Computed values

| Crystal | Space group | Case | observed | Method | Remark | Highest zone-center phonon frequency [cm⁻¹] |
|---|---|---|---|---|---|---|
| SnMg2S3O | Cm, No. 8 | sheared by +1.8% between the [001] and [010] axes | - | GGA-PBEsol | without LO-TO splitting | 558 |
| LiNO3 (lithium nitrate) | R32, No. 155 | - | LiNO3 (R-3c): highest zone-centre phonon 1385 cm⁻¹ (single crystal, polarized Raman spectroscopy) | SevenNet-0 (machine-learned potential) | without LO-TO splitting | 1346 |
| Sn3Ge2 | Imm2, No. 44 | at 0.5 gigapascals | - | r²SCAN | without LO-TO splitting | 236 |
| Ni2HfAs2 | P-3m1, No. 164 | - | - | HSE | without LO-TO splitting | 287 |
| Pt2MoSe4Te2 | P-3m1, No. 164 | - | - | r2SCAN+rVV10 | without LO-TO splitting | 208 |
| Zr3Ba4O10 | I4/mmm, No. 139 | - | - | GGA-PBEsol | without LO-TO splitting | 698 |
| Sc5C3N | P6_3mc, No. 186 | - | - | GGA-PBEsol | without LO-TO splitting | 635 |
| BeO (beryllium oxide) | P6_3/m, No. 176 | - | BeO (bromellite, P63mc): highest zone-centre phonon 1097 cm⁻¹ (Raman) | r²SCAN | without LO-TO splitting | 1058 |
| orthorhombic perovskite barium titanate | - | sheared by +1.12% between the [100] and [001] axes | unstrained BaTiO3 (Amm2): highest zone-centre phonon 532 cm⁻¹ (Raman scattering) | GGA-PBEsol | without LO-TO splitting | 523 |
| Zr3SeS5 | R3, No. 146 | +1% biaxial strain in (0001), no Poisson relaxation | - | r2SCAN+D3(BJ) | without LO-TO splitting | 316 |
| BaHfS3 (barium hafnium sulfide) | R-3c, No. 167 | - | - | r2SCAN+D3(BJ)-ATM | without LO-TO splitting | 451 |
| Al2WHf3 | P-3m1, No. 164 | - | - | GGA-PBEsol | without LO-TO splitting | 321 |